Computed values

Task: estimate the HLE17 result for Se (space group Cmcm).
Answer: calculated band-gap energy 1.32 eV
Experiment gives Se (hexagonal, P3121) a band gap of 1.74 eV (300 K, direct).

Q: What does HSE06 give for Ag3As2CsRb2 (space group R-3m) (biaxially strained by -4.5% in the (0001) plane)?
A: The calculated band-gap energy is 1.76 eV.

Task: estimate the HSE06 result for As4CaMn8Sr (space group P2/m).
Answer: calculated band-gap energy 0.00 eV

Task: estimate the PBEsol result for Ge2Zn2S3Te (space group Cm).
Answer: calculated band-gap energy 0.00 eV

Task: estimate the r²SCAN+rVV10 result for H4Si (space group C2/c) (external pressure of 2 GPa).
Answer: calculated band-gap energy 5.45 eV

Q: What does evGW@r²SCAN give for Ba4Zr3S10 (space group I4/mmm)?
A: The calculated band-gap energy is 1.54 eV.

Task: estimate the r²SCAN result for As3SbTe6 (space group P21/m).
Answer: calculated band-gap energy 0.46 eV

Q: What does HSE06 give for corundum-type O3V2 (space group R-3c) (uniaxial [11-20] strain of +3%, laterally clamped) (remark: doubtful)?
A: The calculated band-gap energy is 0.92 eV.
Experiment gives unstrained O3V2 (monoclinic, antiferromagnetic insulator, C2/c) a band gap of 0.75 eV (single crystal, optical conductivity).

Q: What does HSE06 give for CuSrTe2 (space group Cmcm)?
A: The calculated band-gap energy is 0.00 eV.

Q: What does DD-r²SCANH give for Al3NO7 (space group R3m)?
A: The calculated band-gap energy is 5.98 eV.

Q: What does vdW-DF3-opt1 give for Bi4SSeTe4 (space group P2/m)?
A: The calculated band-gap energy is 0.27 eV.

Task: estimate the TM result for C3GeNb4 (space group P63/mmc).
Answer: calculated band-gap energy 0.00 eV

Task: estimate the PBEsol result for Al2CNTi4 (space group P-31m).
Answer: calculated band-gap energy 0.00 eV

Task: estimate the r²SCAN result for Co6PtRh (space group P4/mmm) (-4.5% biaxial strain parallel to (100), zero out-of-plane strain).
Answer: calculated band-gap energy 0.00 eV

Task: estimate the PBEsol result for PdNi5Te6Se2 (space group R3m).
Answer: calculated band-gap energy 0.00 eV

Q: What does r²SCAN give for Fe2MnPdPt2 (space group P4mm) (remark: not the ground state)?
A: The calculated band-gap energy is 0.00 eV.

Task: estimate the TASK result for Br2CuH4O4Pb2 (space group P4mm).
Answer: calculated band-gap energy 0.99 eV

Q: What does PBEsol give for Mo6Co7 (space group R-3m) (at 4.5 GPa)?
A: The calculated band-gap energy is 0.00 eV.

Q: What does evGW@r²SCAN give for SrCu2SiSe4 (space group I222)?
A: The calculated band-gap energy is 1.35 eV.

Q: What does WC give for CdPb4S4Se (space group R3m) (uniaxial [11-20] strain of +2.25%, laterally clamped)?
A: The calculated band-gap energy is 0.54 eV.

Task: estimate the N12 result for Ge5NiRu4 (space group C2/m).
Answer: calculated band-gap energy 0.00 eV

Task: estimate the LDA result for BaSrLi2P2 (space group P-3m1).
Answer: calculated band-gap energy 0.72 eV

Q: What does HSE06+D3 give for C4H4O2 (space group P21)?
A: The calculated band-gap energy is 5.04 eV.

Q: What does HSE06 give for O7Sr2Ta2 (space group Cmc21) (uniaxial [010] strain of +1.5%, laterally clamped)?
A: The calculated band-gap energy is 4.37 eV.
In the lab, unstrained O7Sr2Ta2 (Cmcm) shows a band gap of 4.5 eV.

Task: estimate the HSE06 result for Au5Ta (space group P-62m).
Answer: calculated band-gap energy 0.00 eV

Q: What does HSE06 give for Ca3PbSe4 (space group P4/mmm)?
A: The calculated band-gap energy is 1.61 eV.

Q: What does HSE06 give for AuPt3Y2 (space group P4mm)?
A: The calculated band-gap energy is 0.00 eV.

Q: What does HSE06 give for a two-dimensional (2D) nanosheet of AgF (biaxial strain ε_∥ = -2%)?
A: The calculated band-gap energy is 1.48 eV.

Q: What does r²SCAN give for ordered AlP0.25Sb0.75 (space group R3m)?
A: The calculated band-gap energy is 0.67 eV.

Q: What does GW (G₀W₀@PBEsol) give for Co8P8Te5Se3 (space group P1) (-2% biaxial strain in the (001) plane)?
A: The calculated band-gap energy is 0.95 eV.

Q: What does HSE06 give for Ni2O7V2 (space group C2/c) (remark: not the ground state)?
A: The calculated band-gap energy is 3.28 eV.

Task: estimate the PBEsol result for ordered Cd0.75Hg0.25S (space group R3m) (biaxially strained by +2% in the (11-20) plane).
Answer: calculated band-gap energy 0.31 eV